Relaxed structures from a DFT study of W on La's site in La2O3 (Ia-3)

They can include metastable forms and reference structures, such as a clean host or a free molecule. Learned potentials proposed many of the starting structures, and made any amorphous part.

A periodic cell (La31O48W, charge -2, atomic moments summing to 2.1 μB), relaxed in r2SCAN with forces of up to 0.18 eV/Å left:
80
Lattice="0 0 -11.3787 0 11.3787 0 11.3787 0 0" pbc="T T T"
La 0.012 0.117 -11.366
La 8.502 8.237 -11.36
La 5.656 5.705 -11.338
O 7.239 4.242 -10.216
O 1.575 7.194 -10.23
O 4.735 9.507 -10.164
O 9.84 9.943 -10.203
O 3.908 1.285 -9.925
O 10.086 1.657 -9.934
O 1.073 4.201 -9.949
O 6.907 7.237 -9.89
O 7.086 1.168 -9.806
O 4.177 4.46 -9.794
O 9.936 6.892 -9.781
O 1.608 10.298 -9.716
W 2.385 0.518 -9.034
La 0.008 8.529 -8.862
La 5.669 2.825 -8.808
La 8.849 0.02 -8.554
La 2.493 5.682 -8.554
La 8.204 5.697 -8.531
La 0.014 2.842 -8.302
La 5.639 8.586 -8.197
O 1.619 1.077 -7.363
O 9.932 4.539 -7.28
O 4.207 6.784 -7.302
O 7.197 10.238 -7.31
O 6.896 4.129 -7.177
O 1.122 7.256 -7.166
O 10.238 9.787 -7.175
O 9.85 1.455 -6.87
O 4.752 1.887 -6.928
O 1.585 4.205 -6.887
O 7.275 7.151 -6.829
O 4.363 9.681 -6.519
La 5.674 0.02 -5.745
La 2.905 2.53 -5.695
La 8.523 3.163 -5.698
La 5.687 5.663 -5.696
La 11.376 5.676 -5.698
La 2.867 8.193 -5.681
La 8.526 8.869 -5.702
La 0.027 11.334 -5.693
O 7.32 1.466 -4.493
O 4.083 4.21 -4.5
O 9.798 7.167 -4.541
O 1.581 9.901 -4.522
O 1.131 1.586 -4.292
O 10.18 4.127 -4.252
O 4.538 7.207 -4.213
O 6.913 9.782 -4.215
O 4.211 1.129 -4.149
O 7.138 4.531 -4.106
O 1.439 6.84 -4.068
O 9.96 10.243 -4.134
La 0.009 8.558 -3.158
La 5.631 2.777 -3.107
La 8.828 5.721 -2.868
La 8.216 0.001 -2.844
La 2.556 0.054 -2.814
La 3.171 5.66 -2.83
La 11.349 2.865 -2.561
La 5.706 8.52 -2.55
O 4.218 10.132 -1.663
O 9.91 1.204 -1.591
O 1.445 4.515 -1.574
O 7.14 6.849 -1.556
O 6.893 1.559 -1.47
O 10.179 7.319 -1.468
O 4.553 4.166 -1.441
O 1.153 9.837 -1.425
O 1.472 1.518 -1.256
O 9.762 4.271 -1.195
O 4.082 7.133 -1.178
O 7.263 9.924 -1.167
La 8.475 2.553 -0.015
La 2.787 3.089 -0.017
La 11.36 5.721 -0.03
La 2.907 8.836 -0.027
La 5.627 11.345 -0.007

A periodic cell (La63O96W, charge +3), relaxed in r2SCAN:
160
Lattice="-11.3787 -11.3787 0 -11.3787 0 -11.3787 0 -11.3787 -11.3787" pbc="T T T"
O -12.839 -12.825 -21.575
O -15.885 -15.5 -21.29
O -18.536 -18.317 -21.172
La -14.547 -17.076 -19.909
La -13.871 -11.377 -19.912
La -17.06 -14.227 -19.585
La -11.359 -8.518 -19.622
O -9.555 -10.484 -18.976
O -18.315 -21.488 -18.746
O -18.524 -15.923 -18.657
O -15.576 -12.546 -18.653
O -15.98 -18.734 -18.526
O -12.516 -12.981 -18.529
O -21.148 -18.623 -18.264
O -15.475 -15.635 -18.219
O -12.837 -9.932 -18.25
La -14.223 -19.603 -17.069
La -22.731 -17.085 -17.063
La -17.073 -17.068 -17.061
La -19.906 -14.552 -17.073
La -14.223 -13.91 -17.065
La -11.351 -11.452 -17.073
La -17.055 -11.38 -17.076
La -8.471 -8.912 -17.118
O -15.522 -21.339 -15.959
O -18.677 -18.581 -15.947
O -12.957 -15.607 -15.893
O -9.762 -12.849 -15.911
O -15.453 -9.914 -15.909
O -10.172 -9.784 -15.728
O -12.552 -18.666 -15.597
O -18.225 -15.494 -15.595
O -15.882 -12.965 -15.585
O -7.134 -10.236 -15.566
O -12.537 -7.278 -15.621
O -15.618 -18.255 -15.478
O -21.288 -15.914 -15.483
O -9.9 -15.901 -15.506
O -12.796 -12.507 -15.516
La -17.072 -19.919 -14.551
La -11.372 -14.229 -14.541
La -19.585 -17.066 -14.224
La -13.914 -17.065 -14.22
La -14.539 -11.362 -14.23
La -8.842 -11.382 -14.225
La -3.16 -11.396 -14.212
La -13.883 -5.688 -14.225
La -11.372 -19.903 -13.904
La -17.071 -14.214 -13.894
La -5.682 -14.233 -13.882
La -11.364 -8.528 -13.92
O -15.617 -15.879 -12.964
O -7.137 -12.529 -12.976
O -12.834 -10.203 -12.976
O -9.911 -6.839 -12.963
O -12.799 -21.623 -12.93
O -9.898 -18.236 -12.938
O -10.203 -12.952 -12.853
O -18.516 -12.521 -12.88
O -4.505 -9.792 -12.861
O -6.847 -7.259 -12.853
O -12.547 -15.468 -12.845
O -15.925 -9.795 -12.823
O -12.534 -4.1 -12.827
O -21.555 -12.971 -12.718
O -12.959 -18.528 -12.551
O -9.783 -9.904 -12.582
O -7.257 -15.615 -12.54
O -18.679 -15.55 -12.5
O -15.523 -12.797 -12.484
O -4.077 -12.842 -12.534
O -12.935 -7.147 -12.535
La -11.355 -22.682 -11.373
La -8.584 -19.564 -11.382
La -11.393 -17.046 -11.381
La -14.218 -14.532 -11.374
La -8.521 -13.891 -11.374
La -17.025 -11.364 -11.389
La -11.362 -11.372 -11.383
La -5.683 -11.375 -11.373
La -14.203 -8.849 -11.38
La -2.849 -8.846 -11.378
La -8.53 -8.204 -11.377
La -17.057 -5.697 -11.376
La -11.359 -5.675 -11.382
La -5.7 -5.684 -11.385
La -14.202 -3.166 -11.369
La -19.858 -13.845 -11.328
O -9.787 -15.607 -10.218
O -12.957 -12.829 -10.222
O -7.263 -9.91 -10.223
O -15.503 -7.177 -10.19
O -4.103 -7.122 -10.228
O -9.775 -4.136 -10.184
O -10.238 -18.638 -9.934
O -15.978 -15.402 -9.917
O -6.831 -12.963 -9.917
O -19.017 -10.136 -9.876
O -12.549 -9.797 -9.912
O -1.14 -9.774 -9.918
O -10.211 -7.247 -9.914
O -12.862 -15.886 -9.805
O -9.908 -12.538 -9.802
O -15.645 -10.207 -9.795
O -4.202 -10.213 -9.793
O -7.149 -6.835 -9.79
O -18.318 -12.653 -9.7
O -12.815 -4.507 -9.745
O -9.556 -0.893 -9.471
La -11.369 -14.22 -8.864
La -5.685 -8.532 -8.862
La -17.058 -8.543 -8.843
La -11.36 -2.861 -8.826
La -8.852 -17.066 -8.54
W -19.533 -11.38 -8.533
La -13.888 -11.38 -8.533
La -8.194 -11.38 -8.534
La -8.858 -5.693 -8.532
La -3.17 -5.684 -8.536
La -11.373 -8.54 -8.202
La -5.681 -2.84 -8.224
O -15.643 -12.555 -7.269
O -9.91 -10.222 -7.268
O -12.863 -6.872 -7.26
O -1.433 -6.87 -7.324
O -7.162 -4.443 -7.277
O -10.206 -15.515 -7.156
O -12.548 -12.963 -7.154
O -6.834 -9.793 -7.15
O -4.509 -7.26 -7.156
O -7.642 -1.245 -7.191
O -10.242 -4.125 -7.134
O -9.788 -7.153 -6.851
O -4.125 -4.204 -6.876
O -7.256 -12.847 -6.845
O -12.96 -9.929 -6.843
La -14.201 -13.911 -5.685
La -17.019 -11.395 -5.677
La -11.365 -11.386 -5.686
La -8.526 -8.869 -5.692
La -2.825 -8.213 -5.703
La -11.394 -5.717 -5.684
La -5.683 -5.682 -5.693
La -8.589 -3.198 -5.687
O -9.782 -12.852 -4.488
O -7.259 -7.143 -4.53
O -1.552 -4.232 -4.535
O -10.208 -9.806 -4.214
O -6.863 -4.075 -4.246
O -4.544 -1.585 -4.243
O -12.835 -12.551 -4.091
O -7.137 -10.23 -4.095
O -4.213 -6.84 -4.127
La -5.684 -8.525 -3.185
La -11.364 -14.224 -3.149
La -8.843 -11.373 -2.844
La -8.191 -5.691 -2.845
O -4.211 -4.539 -1.563
O -6.861 -7.304 -1.443
O -9.764 -9.909 -1.157

A periodic cell (La63O96W, charge +1), relaxed in r2SCAN:
160
Lattice="-11.3787 -11.3787 0 -11.3787 0 -11.3787 0 -11.3787 -11.3787" pbc="T T T"
O -12.823 -12.828 -21.584
O -15.879 -15.503 -21.298
O -18.537 -18.294 -21.175
W -19.94 -22.087 -20.111
La -14.543 -17.084 -19.918
La -13.875 -11.376 -19.928
La -17.066 -14.233 -19.6
La -11.38 -8.503 -19.647
O -18.63 -21.347 -18.87
O -9.855 -10.354 -18.776
O -18.527 -15.92 -18.67
O -15.583 -12.56 -18.678
O -15.985 -18.754 -18.544
O -12.524 -12.982 -18.54
O -12.91 -9.933 -18.253
O -21.179 -18.575 -18.241
O -15.479 -15.649 -18.241
La -14.223 -19.609 -17.069
La -17.079 -17.078 -17.08
La -19.908 -14.553 -17.075
La -14.231 -13.921 -17.083
La -11.403 -11.438 -17.051
La -8.56 -8.852 -17.043
O -15.475 -21.298 -15.905
O -18.678 -18.56 -15.949
O -12.974 -15.614 -15.917
O -9.816 -12.853 -15.905
O -15.471 -9.93 -15.924
O -10.223 -9.784 -15.669
O -12.56 -18.659 -15.612
O -18.217 -15.503 -15.625
O -15.898 -12.982 -15.627
O -7.164 -10.196 -15.576
O -12.527 -7.268 -15.601
O -15.624 -18.236 -15.501
O -21.288 -15.904 -15.485
O -12.836 -12.539 -15.519
O -9.933 -15.951 -15.447
La -17.066 -19.927 -14.567
La -11.382 -14.243 -14.555
La -19.584 -17.072 -14.234
La -13.921 -17.064 -14.229
La -14.55 -11.382 -14.239
La -8.849 -11.396 -14.249
La -3.161 -11.382 -14.232
La -13.883 -5.689 -14.219
La -11.38 -19.889 -13.922
La -17.057 -14.232 -13.922
La -5.673 -14.236 -13.906
La -11.373 -8.523 -13.896
O -12.806 -21.596 -12.952
O -15.628 -15.91 -12.965
O -18.507 -12.522 -12.998
O -7.136 -12.538 -13.001
O -12.834 -10.211 -12.988
O -9.915 -6.833 -12.962
O -9.916 -18.241 -12.939
O -12.573 -15.463 -12.853
O -10.204 -12.966 -12.863
O -4.527 -9.801 -12.859
O -6.85 -7.273 -12.859
O -21.579 -12.927 -12.765
O -15.896 -9.823 -12.84
O -12.531 -4.096 -12.817
O -12.973 -18.519 -12.56
O -18.684 -15.591 -12.569
O -15.466 -12.845 -12.563
O -9.781 -9.92 -12.584
O -7.25 -15.616 -12.531
O -4.075 -12.847 -12.526
O -12.946 -7.143 -12.518
La -11.359 -22.665 -11.41
La -8.622 -19.558 -11.362
La -11.396 -17.024 -11.402
La -14.244 -14.563 -11.356
La -19.795 -13.884 -11.38
La -8.519 -13.895 -11.392
La -17.013 -11.487 -11.367
La -11.37 -11.388 -11.402
La -5.684 -11.382 -11.389
La -14.212 -8.876 -11.396
La -2.864 -8.845 -11.393
La -8.527 -8.21 -11.392
La -11.355 -5.673 -11.38
La -5.696 -5.674 -11.357
La -14.201 -3.159 -11.372
O -9.773 -15.59 -10.227
O -17.933 -13.264 -10.159
O -12.956 -12.84 -10.23
O -7.271 -9.924 -10.236
O -15.508 -7.183 -10.205
O -4.123 -7.171 -10.233
O -9.781 -4.124 -10.19
O -18.828 -10.108 -10.139
O -10.279 -18.561 -9.931
O -15.853 -15.566 -9.894
O -6.834 -12.974 -9.931
O -12.535 -9.796 -9.937
O -1.178 -9.766 -9.933
O -10.22 -7.257 -9.931
O -12.826 -15.899 -9.794
O -9.908 -12.534 -9.821
O -15.631 -10.208 -9.792
O -4.217 -10.238 -9.805
O -7.162 -6.862 -9.806
O -12.811 -4.501 -9.732
O -9.512 -0.675 -9.581
La -11.366 -14.219 -8.874
La -17.04 -8.527 -8.9
La -5.686 -8.542 -8.87
La -11.356 -2.866 -8.83
La -8.868 -17.062 -8.541
La -13.872 -11.384 -8.537
La -8.201 -11.385 -8.549
La -8.86 -5.697 -8.529
La -3.17 -5.7 -8.535
La -11.376 -8.541 -8.217
La -5.709 -2.841 -8.178
O -15.563 -12.524 -7.29
O -9.911 -10.227 -7.291
O -12.863 -6.867 -7.28
O -1.439 -6.863 -7.279
O -7.164 -4.604 -7.27
O -10.205 -15.499 -7.16
O -12.517 -12.966 -7.157
O -6.845 -9.808 -7.168
O -10.255 -4.125 -7.159
O -4.511 -7.305 -7.148
O -7.263 -12.854 -6.864
O -12.947 -9.92 -6.851
O -9.802 -7.163 -6.857
O -4.079 -4.243 -6.832
O -6.996 -1.732 -6.493
La -14.202 -13.902 -5.696
La -11.364 -11.383 -5.692
La -5.68 -11.383 -5.713
La -8.526 -8.868 -5.703
La -2.826 -8.219 -5.693
La -11.385 -5.706 -5.688
La -5.673 -5.706 -5.686
La -0.002 -5.686 -5.689
La -8.513 -3.211 -5.665
La -5.686 -0.085 -5.721
O -9.779 -12.849 -4.51
O -7.263 -7.18 -4.522
O -1.56 -4.221 -4.511
O -10.214 -9.788 -4.239
O -6.831 -4.171 -4.182
O -4.502 -1.567 -4.226
O -12.817 -12.541 -4.095
O -7.142 -10.235 -4.13
O -4.206 -6.873 -4.089
La -5.687 -8.555 -3.17
La -11.36 -14.212 -3.148
La -8.847 -11.366 -2.855
La -8.189 -5.718 -2.841
O -4.207 -4.531 -1.564
O -6.858 -7.311 -1.434
O -9.784 -9.884 -1.19
La -5.689 -5.695 -0.014

A periodic cell (La63O96W, charge -1, atomic moments summing to 1.7 μB), relaxed in r2SCAN:
160
Lattice="-11.3787 -11.3787 0 -11.3787 0 -11.3787 0 -11.3787 -11.3787" pbc="T T T"
O -12.935 -12.809 -21.584
O -15.889 -15.447 -21.299
O -18.537 -18.142 -21.177
La -14.532 -17.048 -19.916
La -13.892 -11.387 -19.896
La -17.064 -14.224 -19.574
La -11.324 -8.581 -19.597
O -9.625 -10.57 -18.79
O -15.838 -18.558 -18.559
O -18.545 -15.902 -18.645
O -15.619 -12.522 -18.638
O -12.618 -13.012 -18.525
O -17.892 -20.817 -18.262
O -21.155 -18.616 -18.249
O -15.508 -15.588 -18.215
O -12.848 -9.947 -18.244
La -14.25 -19.578 -17.088
La -17.08 -17.097 -17.093
La -19.909 -14.557 -17.062
La -11.285 -11.523 -17.119
La -17.068 -11.377 -17.052
La -8.438 -8.905 -17.093
La -11.361 -5.722 -17.074
La -14.242 -13.91 -17.038
O -15.45 -21.281 -15.868
O -18.69 -18.54 -15.879
O -12.981 -15.628 -15.882
O -15.463 -9.921 -15.914
O -9.781 -12.886 -15.817
O -10.201 -9.844 -15.664
O -12.582 -18.679 -15.592
O -18.229 -15.483 -15.597
O -15.926 -12.954 -15.58
O -12.531 -7.291 -15.629
O -15.633 -18.224 -15.486
O -21.292 -15.925 -15.492
O -9.927 -15.897 -15.515
O -12.819 -12.57 -15.484
O -7.136 -10.243 -15.447
La -17.071 -19.914 -14.544
La -11.381 -14.246 -14.522
La -19.582 -17.067 -14.213
La -13.919 -17.076 -14.214
La -14.545 -11.39 -14.204
La -8.854 -11.39 -14.214
La -3.167 -11.372 -14.214
La -13.884 -5.694 -14.234
La -11.383 -19.892 -13.896
La -17.078 -14.211 -13.867
La -5.682 -14.203 -13.913
La -11.363 -8.56 -13.928
O -9.932 -18.177 -12.998
O -12.822 -10.228 -12.964
O -9.915 -6.864 -12.97
O -12.844 -21.572 -12.948
O -15.62 -15.909 -12.946
O -18.539 -12.545 -12.892
O -7.143 -12.531 -12.938
O -12.525 -4.111 -12.855
O -12.557 -15.494 -12.823
O -21.615 -12.952 -12.826
O -10.216 -12.979 -12.805
O -15.884 -9.822 -12.836
O -4.532 -9.78 -12.822
O -6.843 -7.261 -12.826
O -7.263 -15.573 -12.552
O -12.955 -7.169 -12.567
O -12.975 -18.527 -12.524
O -18.658 -15.586 -12.51
O -15.48 -12.853 -12.523
O -4.095 -12.827 -12.525
O -9.789 -9.913 -12.545
La -11.375 -22.71 -11.384
La -8.504 -19.546 -11.411
La -11.389 -17.071 -11.371
La -14.227 -14.543 -11.369
La -8.521 -13.896 -11.367
La -11.364 -11.379 -11.371
La -5.683 -11.378 -11.37
La -14.218 -8.869 -11.376
La -2.854 -8.848 -11.363
La -8.537 -8.202 -11.379
La -11.388 -5.686 -11.372
La -5.707 -5.672 -11.359
La -14.188 -3.157 -11.37
La -19.937 -13.875 -11.346
La -17.104 -11.348 -11.286
O -18.352 -9.628 -10.587
O -9.802 -15.605 -10.216
O -12.944 -12.847 -10.216
O -7.275 -9.912 -10.211
O -15.456 -7.131 -10.242
O -4.108 -7.123 -10.203
O -9.806 -4.221 -10.226
O -10.245 -18.652 -9.907
O -15.958 -15.415 -9.904
O -6.843 -12.954 -9.9
O -12.52 -9.798 -9.913
O -1.159 -9.77 -9.903
O -10.217 -7.277 -9.915
O -12.857 -15.901 -9.775
O -9.907 -12.539 -9.773
O -15.564 -10.236 -9.761
O -4.223 -10.209 -9.774
O -7.155 -6.851 -9.782
O -12.823 -4.517 -9.809
O -9.866 -0.999 -9.816
O -18.576 -12.907 -9.636
La -11.373 -14.227 -8.854
La -17.081 -8.532 -8.887
La -5.691 -8.53 -8.854
La -11.306 -2.798 -8.795
La -8.865 -17.074 -8.542
La -13.872 -11.383 -8.529
La -8.198 -11.38 -8.521
La -8.879 -5.69 -8.531
La -3.175 -5.679 -8.514
La -11.371 -8.542 -8.196
La -5.734 -2.808 -8.192
W -8.687 -0.696 -8.233
O -15.592 -12.552 -7.284
O -9.909 -10.234 -7.259
O -12.826 -6.869 -7.279
O -1.428 -6.896 -7.322
O -7.165 -4.508 -7.274
O -10.302 -4.229 -7.153
O -10.223 -15.509 -7.144
O -12.521 -12.973 -7.137
O -6.841 -9.789 -7.143
O -4.507 -7.277 -7.15
O -7.304 -1.292 -6.886
O -7.275 -12.841 -6.835
O -12.956 -9.923 -6.837
O -9.781 -7.184 -6.843
O -4.116 -4.219 -6.843
La -8.629 -3.124 -5.785
La -14.222 -13.893 -5.685
La -11.371 -11.38 -5.675
La -17.032 -11.298 -5.734
La -8.526 -8.867 -5.677
La -2.817 -8.238 -5.703
La -11.39 -5.726 -5.667
La -5.696 -5.673 -5.684
O -1.566 -4.244 -4.554
O -9.779 -12.842 -4.509
O -7.262 -7.147 -4.539
O -6.842 -4.066 -4.256
O -10.216 -9.794 -4.217
O -4.505 -1.563 -4.23
O -12.831 -12.544 -4.09
O -7.144 -10.216 -4.077
O -4.207 -6.862 -4.117
La -11.37 -14.228 -3.178
La -5.675 -8.528 -3.154
La -8.195 -5.643 -2.877
La -8.854 -11.37 -2.819
O -4.204 -4.51 -1.605
O -6.827 -7.194 -1.514
O -9.801 -9.887 -1.185
La -5.67 -5.665 -0.01

A periodic cell (La63O96W, charge -2, atomic moments summing to 2.1 μB), relaxed in r2SCAN:
160
Lattice="-11.3787 -11.3787 0 -11.3787 0 -11.3787 0 -11.3787 -11.3787" pbc="T T T"
O -12.942 -12.818 -21.581
O -15.894 -15.447 -21.292
O -18.542 -18.143 -21.18
La -14.534 -17.051 -19.906
La -13.892 -11.397 -19.891
La -17.065 -14.23 -19.567
La -11.317 -8.595 -19.59
O -9.63 -10.567 -18.785
O -18.546 -15.912 -18.643
O -15.622 -12.527 -18.637
O -15.836 -18.556 -18.547
O -12.624 -13.023 -18.524
O -17.891 -20.814 -18.24
O -21.151 -18.622 -18.243
O -15.511 -15.591 -18.209
O -12.85 -9.96 -18.238
La -17.041 -22.684 -17.081
La -14.251 -19.592 -17.082
La -17.081 -17.105 -17.084
La -19.913 -14.568 -17.057
La -11.278 -11.54 -17.118
La -8.439 -8.912 -17.085
La -11.364 -5.73 -17.073
La -14.243 -13.917 -17.033
La -17.07 -11.386 -17.044
O -18.691 -18.543 -15.874
O -12.984 -15.635 -15.875
O -15.471 -9.922 -15.924
O -15.45 -21.282 -15.842
O -9.777 -12.9 -15.814
O -10.205 -9.856 -15.661
O -12.584 -18.685 -15.583
O -18.234 -15.491 -15.596
O -15.932 -12.963 -15.6
O -12.531 -7.298 -15.624
O -15.635 -18.22 -15.473
O -21.293 -15.935 -15.487
O -9.929 -15.913 -15.508
O -12.813 -12.582 -15.488
O -7.145 -10.238 -15.421
La -17.072 -19.917 -14.534
La -11.386 -14.258 -14.509
La -19.584 -17.074 -14.205
La -13.922 -17.065 -14.189
La -14.536 -11.39 -14.212
La -8.857 -11.403 -14.21
La -3.168 -11.378 -14.199
La -13.885 -5.701 -14.229
La -11.381 -19.897 -13.889
La -17.076 -14.217 -13.867
La -5.686 -14.21 -13.901
La -11.361 -8.569 -13.924
O -9.934 -18.185 -12.99
O -12.808 -10.231 -12.966
O -9.917 -6.867 -12.963
O -12.841 -21.577 -12.944
O -15.635 -15.914 -12.929
O -18.533 -12.566 -12.871
O -7.143 -12.539 -12.93
O -12.566 -15.489 -12.808
O -21.617 -12.958 -12.823
O -10.203 -12.992 -12.804
O -15.86 -9.822 -12.834
O -4.535 -9.788 -12.81
O -6.861 -7.288 -12.826
O -12.525 -4.112 -12.848
O -15.46 -12.861 -12.611
O -12.948 -7.166 -12.567
O -12.978 -18.533 -12.514
O -18.665 -15.602 -12.503
O -7.267 -15.585 -12.548
O -4.096 -12.834 -12.507
O -9.779 -9.918 -12.55
La -11.377 -22.719 -11.379
La -8.491 -19.571 -11.398
La -11.405 -17.062 -11.367
La -8.521 -13.906 -11.361
La -11.358 -11.387 -11.367
La -5.685 -11.387 -11.363
La -14.216 -8.863 -11.37
La -2.852 -8.862 -11.355
La -8.546 -8.215 -11.371
La -11.388 -5.693 -11.364
La -5.708 -5.705 -11.354
La -14.189 -3.165 -11.363
La -14.301 -14.5 -11.296
La -19.942 -13.884 -11.339
La -17.049 -11.396 -11.237
O -18.354 -9.658 -10.547
O -9.802 -15.615 -10.213
O -12.866 -12.865 -10.24
O -7.28 -9.928 -10.204
O -4.115 -7.174 -10.2
O -15.453 -7.107 -10.243
O -9.81 -4.233 -10.218
O -10.245 -18.662 -9.901
O -15.983 -15.566 -9.871
O -6.84 -12.965 -9.894
O -12.519 -9.817 -9.917
O -1.159 -9.781 -9.895
O -10.23 -7.29 -9.91
O -12.866 -15.904 -9.758
O -9.886 -12.549 -9.769
O -4.226 -10.229 -9.766
O -7.166 -6.883 -9.774
O -12.828 -4.526 -9.802
O -9.897 -1.001 -9.805
O -15.544 -10.143 -9.745
O -18.652 -12.931 -9.598
La -11.374 -14.232 -8.854
La -17.084 -8.532 -8.877
La -5.695 -8.546 -8.846
La -11.307 -2.808 -8.786
La -13.934 -11.448 -8.578
La -8.869 -17.083 -8.542
La -8.2 -11.392 -8.514
La -8.874 -5.699 -8.521
La -3.184 -5.698 -8.517
La -11.391 -8.568 -8.195
La -5.66 -2.745 -8.244
W -8.699 -0.714 -8.222
O -9.913 -10.247 -7.254
O -12.831 -6.879 -7.274
O -1.42 -6.917 -7.31
O -7.165 -4.516 -7.281
O -15.584 -12.523 -7.164
O -10.218 -15.523 -7.137
O -12.528 -12.993 -7.137
O -6.849 -9.801 -7.135
O -4.513 -7.291 -7.143
O -10.302 -4.24 -7.147
O -7.305 -1.283 -6.88
O -7.278 -12.852 -6.829
O -12.971 -9.938 -6.832
O -9.787 -7.199 -6.835
O -4.1 -4.216 -6.84
La -8.613 -3.134 -5.796
La -14.228 -13.895 -5.666
La -11.39 -11.386 -5.683
La -8.531 -8.874 -5.669
La -2.819 -8.241 -5.7
La -11.391 -5.737 -5.66
La -5.703 -5.664 -5.7
O -9.777 -12.85 -4.503
O -7.264 -7.154 -4.535
O -1.558 -4.256 -4.538
O -10.218 -9.803 -4.212
O -6.836 -4.075 -4.249
O -4.507 -1.567 -4.186
O -12.828 -12.549 -4.076
O -7.144 -10.226 -4.069
O -4.207 -6.867 -4.113
La -11.367 -14.235 -3.174
La -5.669 -8.538 -3.144
La -8.198 -5.656 -2.872
La -8.846 -11.381 -2.806
O -4.205 -4.515 -1.598
O -6.824 -7.208 -1.506
O -9.799 -9.898 -1.18
La -5.672 -5.672 -0.003

A periodic cell (La63O96W, atomic moments summing to 0.8 μB), relaxed in r2SCAN:
160
Lattice="-11.3787 -11.3787 0 -11.3787 0 -11.3787 0 -11.3787 -11.3787" pbc="T T T"
La -22.67 -22.637 -22.719
O -12.843 -12.813 -21.583
O -15.881 -15.495 -21.297
O -18.54 -18.279 -21.177
W -19.982 -22.098 -20.149
La -14.539 -17.076 -19.923
La -13.88 -11.375 -19.926
La -17.065 -14.233 -19.598
La -11.341 -8.54 -19.646
O -18.585 -21.246 -18.825
O -18.528 -15.918 -18.669
O -15.59 -12.557 -18.674
O -9.856 -10.442 -18.746
O -15.968 -18.737 -18.544
O -12.531 -12.984 -18.536
O -21.183 -18.563 -18.233
O -15.482 -15.643 -18.239
O -12.909 -9.939 -18.242
La -14.223 -19.601 -17.07
La -17.08 -17.081 -17.081
La -19.909 -14.556 -17.072
La -14.23 -13.918 -17.084
La -8.544 -8.866 -17.079
La -11.395 -11.44 -17.046
O -15.474 -21.287 -15.909
O -18.67 -18.559 -15.947
O -12.973 -15.612 -15.916
O -9.809 -12.864 -15.892
O -15.471 -9.931 -15.923
O -10.225 -9.797 -15.656
O -12.557 -18.65 -15.615
O -18.217 -15.5 -15.623
O -15.903 -12.982 -15.624
O -7.159 -10.202 -15.563
O -12.526 -7.267 -15.598
O -15.62 -18.23 -15.499
O -21.29 -15.902 -15.484
O -12.839 -12.553 -15.504
O -9.931 -15.958 -15.445
La -17.069 -19.925 -14.57
La -11.379 -14.246 -14.55
La -8.85 -11.391 -14.251
La -19.583 -17.069 -14.233
La -13.919 -17.062 -14.227
La -14.549 -11.383 -14.236
La -3.156 -11.372 -14.231
La -13.882 -5.687 -14.213
La -11.382 -19.895 -13.918
La -17.068 -14.228 -13.909
La -5.67 -14.229 -13.911
La -11.37 -8.524 -13.895
O -12.809 -21.576 -12.951
O -15.629 -15.909 -12.961
O -18.506 -12.511 -12.995
O -7.138 -12.539 -12.996
O -12.833 -10.211 -12.984
O -9.914 -6.834 -12.959
O -9.915 -18.243 -12.925
O -10.208 -12.965 -12.856
O -4.536 -9.802 -12.859
O -6.851 -7.273 -12.854
O -12.575 -15.461 -12.85
O -21.579 -12.915 -12.781
O -15.893 -9.824 -12.837
O -12.529 -4.091 -12.818
O -12.974 -18.512 -12.559
O -18.688 -15.591 -12.569
O -15.457 -12.85 -12.565
O -9.78 -9.918 -12.576
O -7.251 -15.615 -12.529
O -4.077 -12.842 -12.53
O -12.946 -7.141 -12.516
La -11.393 -17.028 -11.4
La -14.245 -14.564 -11.353
La -19.814 -13.853 -11.355
La -8.519 -13.895 -11.393
La -17.011 -11.488 -11.353
La -11.37 -11.382 -11.399
La -5.682 -11.383 -11.391
La -14.221 -8.869 -11.388
La -2.859 -8.849 -11.398
La -8.53 -8.205 -11.387
La -17.063 -5.703 -11.39
La -11.358 -5.661 -11.372
La -5.703 -5.664 -11.354
La -14.192 -3.147 -11.363
La -8.627 -19.586 -11.328
O -9.773 -15.586 -10.224
O -17.902 -13.297 -10.172
O -12.956 -12.836 -10.23
O -7.271 -9.921 -10.237
O -15.498 -7.17 -10.209
O -4.128 -7.171 -10.231
O -9.773 -4.14 -10.197
O -18.802 -10.155 -10.145
O -10.29 -18.552 -9.924
O -15.843 -15.574 -9.887
O -6.836 -12.972 -9.928
O -12.532 -9.791 -9.935
O -1.204 -9.748 -9.915
O -10.223 -7.256 -9.927
O -12.824 -15.896 -9.79
O -9.907 -12.53 -9.817
O -15.624 -10.206 -9.782
O -4.227 -10.239 -9.803
O -7.164 -6.86 -9.803
O -12.803 -4.485 -9.742
O -9.63 -0.788 -9.644
La -11.367 -14.217 -8.874
La -17.079 -8.544 -8.87
La -5.685 -8.539 -8.871
La -11.314 -2.803 -8.844
La -8.87 -17.067 -8.539
La -13.873 -11.379 -8.537
La -8.199 -11.381 -8.55
La -8.863 -5.69 -8.528
La -3.162 -5.708 -8.532
La -11.373 -8.538 -8.215
La -5.703 -2.844 -8.175
O -15.56 -12.523 -7.296
O -9.909 -10.225 -7.292
O -12.856 -6.864 -7.285
O -1.434 -6.873 -7.277
O -7.16 -4.609 -7.268
O -10.207 -15.494 -7.159
O -12.517 -12.963 -7.157
O -6.844 -9.807 -7.168
O -10.243 -4.111 -7.16
O -4.508 -7.311 -7.146
O -7.268 -12.853 -6.863
O -12.946 -9.915 -6.85
O -9.803 -7.158 -6.853
O -4.076 -4.248 -6.827
O -6.979 -1.74 -6.478
La -5.701 -0.05 -5.753
La -14.208 -13.895 -5.692
La -11.365 -11.381 -5.693
La -5.681 -11.385 -5.707
La -8.524 -8.865 -5.703
La -2.816 -8.223 -5.694
La -11.388 -5.692 -5.697
La -5.672 -5.711 -5.682
La -0.007 -5.688 -5.694
La -8.506 -3.211 -5.659
O -9.782 -12.848 -4.521
O -7.263 -7.182 -4.516
O -1.567 -4.217 -4.508
O -10.215 -9.784 -4.25
O -6.827 -4.181 -4.177
O -4.498 -1.559 -4.228
O -12.817 -12.536 -4.099
O -7.141 -10.23 -4.133
O -4.205 -6.874 -4.086
La -5.685 -8.556 -3.164
La -11.358 -14.205 -3.144
La -8.848 -11.369 -2.856
La -8.19 -5.725 -2.827
O -4.205 -4.524 -1.568
O -6.854 -7.319 -1.429
O -9.768 -9.873 -1.222
